DFT results

[DFT-r2SCAN] Pb5SnSe6 in P-3m1: theoretical lowest direct bandgap = 0.452 eV
[DFT-PBEsol] hexagonal Zr₆AuP₂ in P-62m: electrical resistivity at 300 K = 56.1 μΩ-cm
[DFT-HSE06] cubic Sc₃AlN₄ in Pm-3m, at 20 GPa: theoretical band-gap energy = 1.27 eV
[optB86b-vdW] NbS2 in R-3m: D(E) averaged from about 0.2 eV below to about 0.2 eV above E_F = 0.597 states/eV per atom, ⟨v_F⟩ = 4.353 10⁵ m/s
[SCAN+rVV10] tetragonal AgGa₃As₂Te₂ in P-4m2: cell volume per atom = 26.0 Å³ per atom
[PBE0-1/3] monoclinic Hg₃ZnTe₄ in Pm, -2.4% uniaxial strain along [100]: theoretical band-gap energy = 1.63 eV
[r²SCAN+D3(BJ)] rhombohedral MgAcGeBr in R-3m: cell volume per atom = 30.7 Å³ per atom
[rev-vdW-DF2] 2H-tungsten diselenide: theoretical band-gap energy = 0.99 eV; vs observed: band gap 1.25 eV (an indirect gap, at an unstated temperature)
[TASK] cubic CaRuPdIn in F-43m: D(E) averaged from about 0.2 eV below to about 0.2 eV above E_F = 0.567 states/eV per atom, ⟨v_F⟩ = 4.693 10⁵ m/s
[DFT-PBEsol] HgCd5S2Te4 in P3m1: K_0 = 45 GPa
[PET-OMat-S (machine-learned potential)] Fe2CoGe in P4/mmm, +1% biaxial strain in the (100) plane, other dimensions held (remark: without LO-TO splitting): highest phonon wavenumber at q = 0 (without LO–TO splitting) = 264 cm⁻¹
[DFT-HSE06] rhombohedral NaSc₂BiO₆ in R3, at 16 GPa (remark: without LO-TO splitting): highest phonon wavenumber at q = 0 (without LO–TO splitting) = 730 cm⁻¹
[r²SCAN+rVV10] hexagonal CdPbSSe in P-6m2, on the lattice of MgPbSSe: theoretical lowest direct bandgap = 1.092 eV
[SCAN+rVV10] cubic Cd₄Te₃S in P-43m: mixing energy relative to CdTe and CdS in the F-43m structure = 27.25 meV per atom
[MACE-MPA-0 (machine-learned potential)] Zr4CN3 in P2/m (remark: without LO-TO splitting): highest phonon wavenumber at q = 0 (without LO–TO splitting) = 627 cm⁻¹
[PET-OMat-S (machine-learned potential)] orthorhombic WTa₅C₆ in C222: K_0 = 224 GPa